Computed values

crystal & symmetry & case & functional & remark & result & expt. \\
\hline
BaPt4In & F-43m & Sr substituting for Ba, 1 in 4 & PBEsol+SOC & - & mean density of states in a window of roughly ±0.4 eV centred on EF 0.450 states/eV per atom & - \\
ZrScF₆ & Fm-3m & substitutional hafnium on the zirconium site (Hf(Zr)), 1 in every 4 substituted & MS-PBEl & - & mean density of states in a window of roughly ±0.4 eV centred on EF 0.578 states/eV per atom & - \\
YCaS₂ & P4/mmm & (1 1 0) surface plane, slab thickness = 11.0 Å & PET-OMat-S (machine-learned potential) & - & surface energy per unit area 0.48 J m-2 & - \\
KH & Fm-3m & - & DFT-PBEsol & - & average volume per atom 21.7 A^3/atom & volume 23.15 Å³/atom (diffraction) \\
Pt₈W & I4/mmm & substitutional palladium on the platinum site (Pd(Pt)) (next to 10 Pt and 2 W), 1 in every 24 substituted & DFT-r2SCAN & - & substitution energy E_sub -0.03 eV & - \\
TaCaNO₂ & I4/mcm & substitutional niobium on the tantalum site (Nb(Ta)), 1 in every 8 substituted & DFT-PBEsol & - & computed widest band gap in the vicinity of the Fermi level 1.044 eV; computed HOMO-LUMO gap 1.044 eV & undoped TaCaNO2 (perovskite, Pnma): band gap 2.4 eV \\
Ag₃PS₃ & R3c & - & DFT (LDA) & - & hole effective mass mh* harmonically averaged over directions 0.581 m_0 & - \\
CdZn₂Be₂SSe₄ & Imm2 & - & DFT-PBEsol & - & average electron effective mass 0.16 m_0 & - \\
InIr₈ & I4/mmm & (1 1 0) surface plane, slab thickness = 11.6 Å & DFT-PBEsol & - & mean density of states in a window of roughly ±0.2 eV centred on EF 1.222 states/eV per atom & - \\
AlB2-type ScB2 & P6/mmm & Pb substituting for Sc, 12.5% Pb & DFT-r2SCAN & - & cell length a 3.137 angstrom; c lattice constant 3.651 angstrom; mean dopant-site bond length (CN = 12) 2.677 angstrom; relative variation of the volume per atom 3.186 % & - \\
La₂NTe & P4/nmm & (1 0 0) surface plane, slab thickness = 9.4 Å & optB86b-vdW & - & mean density of states in a window of roughly ±0.2 eV centred on EF 0.758 states/eV per atom & - \\
NbF₄ & I4/mmm & - & HSE06+D3(BJ) & doubtful: it includes the strain energy of another functional's geometry & formation enthalpy -2.95 eV atom⁻¹ & - \\
CoMn₃ & I4/mmm & - & DFT-PBEsol & doubtful & net magnetic moment μ 0.12 μ_B/atom & - \\
orthorhombic SnTi₃ & - & (1 1 0) surface plane, slab thickness = 10.0 Å & DFT-r2SCAN & - & surface energy per unit area 1.63 J m-2 & - \\
SnAl₅CaBa₄ & P-6m2 & neutral barium monovacancy (V(Ba)) (14-fold site), 33-atom cell, chemical potentials of the pure elements & DFT-PBEsol & - & energy of formation 1.92 eV & - \\
BiOsSe & P2₁/c & - & PET-OMat-S (machine-learned potential) & - & formation enthalpy 0.04 eV atom⁻¹ & - \\
Sc8P2TeSeS4 & C2/m & - & DFT-r2SCAN & - & mean density of states in a window of roughly ±0.4 eV centred on EF 0.465 states/eV per atom; energy of mixing ΔE_mix (reference states: Sc₄PSeS₂ and Sc₄PTeS₂, both in space group Imma) -11.62 meV per atom & - \\
Ba2F2BrI & P4mm & Te substituting for Br, 1 in 4 & N12 & - & total spin magnetic moment of the cell 1 Bohr magnetons & - \\
Al₂In₅SiSb₆ & P1 & dopants far apart & DFT-PBEsol & doubtful: the reference from which the result counts may be unsound & E(pair) − E(isolated defects) 0.111 eV & - \\
Al₄Ni₃Co & Pmmm & substitutional gold on the nickel site (Au(Ni)) (site 2 of 2), 1 in every 12 substituted & DFT-HSE06 & - & spin polarization P close to the Fermi level -14.22 %; largest atomic spin magnetic moment 1.518 Bohr magnetons & - \\
MnFeSi4 & P4/mmm & Ge substituting for Si (next to 4 Mn and 1 Si), 1 in 36 & DFT-r2SCAN & - & substitution energy E_sub 0.53 eV & - \\
Cu₇Au₆ & R-3m & - & MACE-MPA-0 (machine-learned potential) & - & lowest optical-branch frequency at the BZ center (negative for an imaginary mode) 31.75 cm^-1 & - \\
Pt3Al & P4/mbm & Au substituting for Pt (site 2 of 3), 1 in 24 & MACE-MPA-0 (machine-learned potential) & - & substitution energy E_sub 0.58 eV & - \\
Al₃Pd₂Co & P4/mmm & (1 1 0) surface plane, slab thickness = 8.2 Å & DFT-r2SCAN & doubtful: it includes the strain energy of another functional's geometry & surface energy per unit area 1.61 J m-2 & - \\